Simulation summary

With r2SCAN, we obtain for B2 CdLa a volume of 30.4 Å³ per atom. When it is measured, the volume is 29.89 Å³/atom (diffraction). With r2SCAN, we obtain for KFeHf2O6 [Amm2] (remark: not the ground state) a volume of 13.8 Å³ per atom. Calculations on C$_2$O$_{10}$Si$_3$ [No. 5] with PBE yield a volume of 15.5 Å³ per atom. With PBE, we obtain for Heusler InMgNi$_2$ [No. 225] ((001) biaxial strain, ε = +0.75%) a volume of 14.9 Å³ per atom.